Task: estimate the r2SCAN result for Ho3Mn6Fe7B2 in P6/mmm.
Answer: cell volume per atom 14.5 Å3/atom

Task: estimate the r2SCAN result for Ca4SnO5 in P2_1/c.
Answer: net magnetization 0.00 μ_B/atom

Q: What does r2SCAN give for α-Y2TiO5?
A: The net magnetization is 0.00 μ_B/atom.

Task: estimate the r2SCAN result for Cu2In2O5 in Pna2_1.
Answer: mass density 6.76 g cm⁻³, energy above the convex hull of competing phases 25 meV atom⁻¹ and E_coh per atom 4.32 eV/atom

Q: What does r2SCAN give for Sr3BiN in P6_3/mmc?
A: The computed bandgap energy is 0.93 eV.
Measurements on Sr3BiN (Pm-3m) find a band gap of 0.89 eV (powder, diffuse reflectance).

Task: estimate the r2SCAN result for TcAg2Zn in P-3m1.
Answer: E_form -0.01 eV/atom

Q: What does r2SCAN+U give for ZnCoO2 in Pna21?
A: The mass density is 5.45 g cm⁻³ and the energy above the convex hull of competing phases is 5 meV atom⁻¹.

Q: What does HSE06 give for CoF3 in C2/c?
A: The computed minimum direct band gap is 4.13 eV, the mass density is 3.72 g cm⁻³ and the energy above the convex hull of competing phases is -165 meV atom⁻¹.
In experiments on CoF3 (phase not stated), the density is 3.88 g/cm³ (hexagonal crystals).

Task: estimate the r2SCAN result for SrLa2ZnO5 in Pbcm.
Answer: net magnetization 0.00 μ_B/atom

Q: What does HSE06 give for dicalcium silicide (Ca2Si) in P-62m?
A: The computed minimum direct band gap is 0.37 eV.
Measurements on Ca2Si (Pnma) find a band gap of 0.9 eV (298 K, from conductivity slope or optical absorption edge, not stated which).

Task: estimate the r2SCAN result for K2ReCl2F4 in P-1.
Answer: E_form -2.36 eV/atom

Task: estimate the r2SCAN+U result for Mn2IF3 in Pc.
Answer: E_form -2.35 eV/atom

Task: estimate the PBEsol result for L21 Fe2TiAl.
Answer: bulk modulus 202 GPa

Q: What does r2SCAN+rVV10 give for Co2Sc2Se5 in Cm?
A: The cell volume per atom is 22.5 Å3/atom.

Q: What does r2SCAN+rVV10 give for AsSe2 in P2_1?
A: The computed bandgap energy is 0.61 eV.

Task: estimate the r2SCAN result for Rb2SrBeH6 in C2/m.
Answer: E_form -0.38 eV/atom

Task: estimate the r2SCAN+rVV10 result for Bi2SnS5 in P2_1/m.
Answer: cell volume per atom 25.3 Å3/atom

Task: estimate the r2SCAN result for c-hafnium(IV) nitride.
Answer: net magnetization 0.00 μ_B/atom

Q: What does r2SCAN give for zirconium monoboride (ZrB) in Cmcm?
A: The E_form is -0.73 eV/atom.

Q: What does HSE06 fit to orders, Monte Carlo give for Fe11O16 in Imma (couplings: orders-hse06, transition: Néel, kelvin: 300) (remark: classical, and 1060 K with the quantum factor)?
A: The T_N from exchange constants fitted to HSE06 energies of spin configurations is 750 K.

Q: What does r2SCAN+rVV10 give for GaTiSbO6 in Fdd2?
A: The computed minimum direct band gap is 2.13 eV.

Q: What does r2SCAN+rVV10 give for Bi2ZrO5 in P1?
A: The cell volume per atom is 15.4 Å3/atom.

Task: estimate the revTPSS result for antiperovskite Fe3ZnN.
Answer: E_form -0.09 eV/atom

Task: estimate the BEEF-vdW against the same mixture relaxed again result for LaAl3Te6 in C2/c (compare: mixture).
Answer: BEEF-vdW energy relative to the mixture of competing phases 15 meV atom⁻¹